First-principles data

* Ge1 N4 Si2 (Pm), C-for-N substitution (C_{N}) (site 2 of 8), 1/16 substitution: revPBE M_tot per cell 1 μB, largest single-site spin moment (m_max) 0.698 μB
* Hf1 O8 Ti2 Zr1 (C222): MACE-MPA-0 (machine-learned potential) mean atomic volume 13.2 A^3/atom
* dhcp aluminum: PBE mean density of states in a window of roughly ±0.2 eV centred on EF 0.411 states/eV per atom, avg. Fermi velocity vF 13.03 10⁵ m/s
* wurtzite silicon carbide (10-10), 5.4-Å-thick slab passivated with hydrogen: PBE+rVV10L CBM depth below vacuum 1.68 eV
* Sc1 Si2 V1 (100) (Pmn2_1), t_film = 5.4 Å: TPSS E_vac − EF 3.78 eV
* HfZrN2 (P-6m2), (11-20) surface, 4.8 Å film: PBE specific surface energy 2.44 J m-2
* Ba1 O12 Sr3 Zr4 (Pm): SevenNet-l3i5 (machine-learned potential) energy relative to the composition-weighted average of SrZrO3 and BaZrO3 in their Pnma forms 8.849 meV/atom
* In2SeS (Pmn21): PBE0@PBE theoretical band gap 2.52 eV
* Al1 Ga2 P3 (11-20) (P3m1), t_film = 3.9 Å: HSE06@PBE CBM depth below vacuum 3.47 eV
* Mg6 S2 Se3 Te1 (Pm): MACE-MPA-0 (machine-learned potential) K0 48 GPa
* Cu1 O3 Sn2 (P4/nmm): LDA mean density of states in a window of roughly ±0.4 eV centred on EF 0.223 states/eV per atom
* N6 Sc5 Y1 (C2/m), Mn-for-Sc substitution (Mn_{Sc}) (site 3 of 3), 1/15 substitution: PBE unit-cell edge length a 10.68 angstrom, lattice parameter b 3.223 angstrom, length of lattice vector c 9.107 angstrom, average bond length at the dopant site (6 nearest neighbors) 2.171 angstrom, atomic volume change ΔΩ/Ω0 -1.758 %
* Ca4 Se3 Te1 (Pm-3m): LDA theoretical band gap 1.62 eV
* Ba2LaSbO6 (R-3), Mg substituting for La, 1 in 4: HSEsol (remark: doubtful) M_tot per cell 0.999 μB
* W2NbMoGe2Si6 (Pm): PBE mean density of states in a window of roughly ±0.4 eV centred on EF 0.234 states/eV per atom
* zinc-blende cadmium selenide (110) (F-43m), t_film = 6.6 Å: HSE06 CBM depth below vacuum 3.88 eV [observed: CdSe (P63mc): electron affinity 4.95 eV (approximate value)]
* Ga3 In2 N5 (C2): PBEsol hole eff. mass (directional harmonic avg.) 0.201 m₀, GH 79.95 GPa, isotropic Young's modulus in the Voigt–Reuss–Hill (VRH) scheme 206.4 GPa, highest phonon frequency at q = 0 for the cell used in the calculation 635.6 1/cm, ν_VRH 0.291, empirically estimated Vickers hardness 12.07 GPa
* Ge1 Sb2 Sn1 Te5 (Cm): MACE-MPA-0 (machine-learned potential) mean atomic volume 33.9 A^3/atom
* Ba2F2BrCl (P4mm), O substituting for Cl, 1 in 4: PBE+D3(BJ) (remark: doubtful: it includes the strain energy of another functional's geometry) substitution energy E_sub 2.87 eV
* alpha-tantalum (110), t_film = 9.3 Å: r2SCAN+rVV10 (remark: doubtful: it includes the strain energy of another functional's geometry) specific surface energy 2.78 J m-2 [observed: Ta (bcc, Im-3m): mean surface energy 2.8 J/m²]
* Hf1 O6 Ru1 Sr2 (I4/m): LDA mean density of states in a window of roughly ±0.4 eV centred on EF 0.342 states/eV per atom, spin polarization around the Fermi energy -44.97 %, largest single-site spin moment (m_max) 1.032 μB
* GaAs (gallium arsenide), (110) face, t_film = 12.2 Å: HSE06@PBE theoretical direct band gap 1.407 eV [observed: bulk GaAs (F-43m): band gap 1.4 eV (300 K)]
* Mo2 Ta3 (010) (Fmmm), t_film = 6.9 Å: PBEsol E_vac − EF 4.83 eV
* Ga2S2Te (I41md), Sn substituting for Ga, 1 in 12: PBEsol substitution energy E_sub 1.48 eV
* GaAl3N4 (Pmc21), Sc substituting for Al (site 1 of 3), 1 in 12: SevenNet-0 (machine-learned potential) substitution energy E_sub 0.11 eV
* LiGaO2 (Pna21): PBEsol unit-cell edge length a 5.399 angstrom, lattice parameter b 6.361 angstrom, length of lattice vector c 5.011 angstrom, density ρ 4.194 g/cm3, mean nearest-neighbour distance 1.879 angstrom, shortest nearest-neighbor distance 1.852 angstrom [observed: a = 5.395, b = 6.367, c = 5.005 Å (diffraction, on the paper's own axes), density 4.175 g/cm³ (orthorhombic)]
* C4 Cr3 Nb1 (100) (C2/m), t_film = 14.4 Å: PBE specific surface energy 2.36 J m-2
* rock-salt calcium selenide (110), t_film = 12.5 Å: PBEsol ionization energy 4.41 eV
* Cs2PdHgICl5 (I4mm): revTPSS (remark: doubtful: it includes the strain energy of another functional's geometry) energy relative to the composition-weighted average of Cs2PdHgCl6 and Cs2PdHgI6 in their I4/mmm forms 1.648 meV/atom
* Mg3 S2 Se1 (P3m1), Bi-for-S substitution (Bi_{S}) (site 2 of 2), 1/8 substitution: r2SCAN+D3(BJ) (remark: doubtful: the moment doesn't fit the electron count, so bands are partly filled on this k-mesh) theoretical widest DOS gap near the Fermi level EF 1.403 eV, theoretical electronic gap between occupied and empty levels 0.000 eV
* β-lithium antimonide: PBE unit-cell edge length a 6.556 angstrom, density ρ 3.361 g/cm3, mean nearest-neighbour distance 2.839 angstrom, shortest nearest-neighbor distance 2.839 angstrom [observed: a = 6.56 Å (β, cubic), density 3.29 g/cm³ (β)]
* Au (gold) (I4/mmm), (001) face, t_film = 10.1 Å: WC+SOC (remark: doubtful) mean density of states in a window of roughly ±0.2 eV centred on EF 0.278 states/eV per atom